Computed values

With DFT (PBEsol), we obtain for Ir5Co3 (P4/mmm) a bulk modulus B of 326 GPa. Calculations on Pb4MgSe2Te3 (R3m) with MACE-MPA-0 (machine-learned potential) yield a minimum optical phonon frequency ω_min at the Γ point (imaginary modes negative) of 27.81 cm^-1. Calculations on CaPdAlSi2 (I-4m2) (+3.6% equibiaxial strain in (100)) with DFT (r2SCAN) yield a DOS near EF (about ±0.2 eV) of 0.204 states/eV per atom, an elastic strain energy of 27.68 meV/atom and a mean in-plane stress σ∥ (positive = tensile) of 6.697 GPa. With DFT (r2SCAN), we obtain for Zr3RhZn3Ge2 (P-62m) a calculated density of 7.776 g cm⁻³, an average nearest-neighbour interatomic distance of 2.607 Å, a lattice parameter along the a axis of 6.608 Å, a cell length c of 4.054 Å and a ⟨d⟩ from the Zn site to its 12 NNs of 2.862 Å. Calculations on ordered Rb1.25Na0.75S (Pm) with DFT (PBEsol) yield a total (electronic + ionic) dielectric constant of 9.4. With RPA@r2SCAN, we obtain for SrNiSO6 (P312) an enthalpy of formation of -1.51 eV atom⁻¹. With PET-OMat-S (machine-learned potential), we obtain for ScYN2 (Pmm2) a minimum optical phonon frequency ω_min at the Γ point (imaginary modes negative) of 55.02 cm^-1. Calculations on MgGa2As2O7 (R32) with DFT (PBEsol) yield a bulk modulus B of 67 GPa. Calculations on ordered In0.2Al0.8N (Imm2) with rev-vdW-DF2 yield a theoretical VBM–CBM gap of 2.21 eV. Measurements on In0.2Al0.8N (alloy, P63mc) find a band gap of 4.44 eV (film, in the basal plane, 300 K, spectroscopic ellipsometry). Calculations on ordered InP0.8Sb0.2 (Cm) with DFT (r2SCAN) yield an average volume per atom of 27.4 Å^3/atom. With PET-MAD-S 1.6 (machine-learned potential), we obtain for ordered Sn0.2Ge0.2Si0.6 (R3m) an elastic modulus C44 of 34.94 GPa, a Poisson's ratio (Hill) of 0.262, a hardness (Vickers, empirical estimate) of 6.023 GPa, a longitudinal sound velocity vl (polycrystalline) of 5.621 km/s, a speed of sound (shear waves, polycrystal) of 3.193 km/s and a Debye temperature from elastic constants of 369.5 K. Calculations on Ta2V3W (R-3m) with DFT (PBEsol) yield a bulk modulus B of 232 GPa. With DFT (PBEsol), we obtain for Hf2ZrAl (P4/mmm) a minimum optical phonon frequency ω_min at the Γ point (imaginary modes negative) of 125.2 cm^-1, a basal-plane resistivity due to electron-phonon scattering at 300 K of 33.70 μΩ-cm, a phonon-limited resistivity along the c axis at 300 K of 29.59 μΩ-cm, an e-ph coupling constant of 0.394 and an average distance an electron travels between collisions at 300 K of 4.834 nm. Calculations on Bi2PbSnO6 (R-3) with BLYP yield an average volume per atom of 18.2 Å^3/atom. With DFT (PBEsol), we obtain for Ti3Te (P63/mmc) a theoretical VBM–CBM gap of 0.00 eV. Calculations on ZrSiO4 (I-4m2) with DFT (r2SCAN) yield a minimum optical phonon frequency ω_min at the Γ point (imaginary modes negative) of 118.3 cm^-1. Calculations on Cs2ThBr6 (P-3m1) with r2SCAN+D4 yield an average volume per atom of 38.7 Å^3/atom. With DFT (PBEsol), we obtain for Hf3Ta5V4 (I4mm) a theoretical VBM–CBM gap of 0.00 eV. Calculations on Ga2PbBr6 (R3) (-3% equibiaxial strain in (0001)) with HSE06+D3 yield a strain component in the direction normal to (0001) of 0.924 %. Calculations on NiSi (P63/mmc) with MS2 yield an average volume per atom of 12.4 Å^3/atom. Experimentally, NiSi (Pnma) has a volume of 12.15 Å³/atom (diffraction). Calculations on Nb4Ti3Mo2 (P-3m1) with DFT (r2SCAN) yield a calculated density of 7.672 g cm⁻³, an average nearest-neighbour interatomic distance of 2.710 Å, a lattice parameter along the a axis of 4.620 Å, a cell length c of 8.282 Å and an average first-shell bond length around the Ti site of 2.954 Å. With HSE06+D3(BJ), we obtain for VW3Se7Te (P3m1) an average volume per atom of 19.4 Å^3/atom. Calculations on Ti2NbWN2 (P4mm) with PET-MAD-S 1.6 (machine-learned potential) yield an enthalpy of formation of -0.64 eV atom⁻¹. With rVV10, we obtain for tetradymite (Bi2Te2S) (R-3m) (-1% uniaxial strain parallel to [11-20]) an average volume per atom of 32.7 Å^3/atom. When unstrained Bi2Te2S (R-3m) is measured, the volume is 32.29 Å³/atom (diffraction).